Q: What does PET-OMat-S (machine-learned potential) give for MnFePd2 in I-4m2 (remark: not the ground state)?
A: The elastic stiffness coefficient c44 is 66.63 GPa and the isotropic Poisson ratio (VRH) is 0.335.

Task: estimate the r2SCAN+D3(BJ)-ATM result for ordered W0.5Mo0.5SSe in P-6m2 (ε_[1-100] = +1.5%, uniaxial).
Answer: electron effective mass 0.41 m_e

Task: estimate the PET-MAD-S 1.6 (machine-learned potential) result for Ca2AgIn in Amm2.
Answer: average volume per atom 29 Å³/atom

Q: What does PBE+U give for Ca2Mg2MnO5 in R-3m?
A: The cell length a is 3.211 Å and the unit cell dimension c is 39.27 Å.

Task: estimate the PET-OMat-S (machine-learned potential) result for A15 Nb3Pt (biaxially strained by +1% in the (001) plane).
Answer: average volume per atom 18 Å³/atom
In experiments on unstrained Nb3Pt (Pm-3n), the volume is 17.16 Å³/atom (diffraction).

Task: estimate the DFT-PBEsol result for WMoO6 in P4cc (+1.5% uniaxial strain along [001]).
Answer: average volume per atom 14 Å³/atom

Q: What does DFT-PBE give for Mn9FeGa16 in R3m?
A: The highest spin moment of any atom is 2.580 μB.

Task: estimate the DFT-PBE result for ZrTiN2 in Pmmn.
Answer: average volume per atom 11 Å³/atom